Within GFN1-xTB (tight binding), zinc-blende SiGe (F-43m) is found to have a V/N of 23 Å³/atom.
Within DFT-PBEsol, GeSi3 (P3m1) (-0.8% biaxial strain in the (0001) plane) is found to have a V/N of 20 Å³/atom.
Within PET-OMAD-S (machine-learned potential), AlBAs₂ (R3m) is found to have a V/N of 18 Å³/atom.
w-BN (P6₃mc) (at p = 3 GPa) was studied in PET-MAD-S 1.6 (machine-learned potential), where its V/N equals 6 Å³/atom. Experimentally, BN (F-43m) at ambient pressure has a volume of 5.91 Å³/atom (diffraction).
cubic BiLi₃ was studied in DFT-PBE, where its V/N equals 19 Å³/atom.
beta-SiC (+4.5% equibiaxial strain in (110)) was studied in GFN1-xTB (tight binding), where its V/N equals 12 Å³/atom. When unstrained SiC (F-43m) is measured, the volume is 10.35 Å³/atom (diffraction).
Ca₂AsI (R3̄m) was studied in PET-OMAD-S (machine-learned potential), where its V/N equals 30 Å³/atom. When Ca2AsI (R-3m) is measured, the volume is 31.10 Å³/atom (diffraction).
B1 SrO (-1% equibiaxial strain in (001)) was studied in PET-OMat-S (machine-learned potential), where its V/N equals 17 Å³/atom. In experiments on unstrained SrO (Fm-3m), the volume is 14.99 Å³/atom (diffraction).